Computed values

Compound  Space group  System  Theory  Remark  Result  experimental value
SrFe2As2  I4/mmm  (101) surface, 7.4 Å film  GGA-PBEsol  doubtful  electronic density of states near the Fermi level (within about 0.2 eV) 0.855 states/eV per atom  -
SnGeN$_2$  Ima2, no. 46  (010) facet, 11.5 Å thick layer  HSE06@PBE  -  calculated band gap 1.2 eV  -
D03 Fe$_3$Ga  -  -  GGA-PBEsol  -  lattice parameter a 5.698 Å; density ρ 8.520 g/cm3; mean nearest-neighbour distance 2.467 Å; minimum nearest-neighbour distance 2.467 Å  a = 5.812 Å
SnSi$_3$ (tin silicide)  R3m, no. 160  (11-20) facet, hydrogen-terminated film, 8.1 Å thick  LDA  doubtful: it includes the strain energy of another functional's geometry  surface energy referenced to the bulk and molecular H$_2$ 0.085 J/m^2  -
SnCuO2  P4/nmm  (100) surface, 7.7 Å film  GGA-PBEsol  -  electronic density of states near the Fermi level (within about 0.2 eV) 0.388 states/eV per atom  -
Mg$_4$ZnO$_5$ (magnesium zinc oxide)  C2/m, no. 12  (100) facet, 4.3 Å thick layer  WC  -  calculated band gap 0.5 eV  -
Lu-Al compound LuAl$_3$  P6$_3$/mmc, no. 194  (0001) facet, 6.9 Å thick layer  MACE-MPA-0 (machine-learned potential)  -  surface energy per unit area 1.1 J/m^2  -
ZrTiSeS$_5$  Pm, no. 6  isolated sheet, 2 layers thick  r²SCAN  doubtful  electron affinity (EA) 5.5 eV  -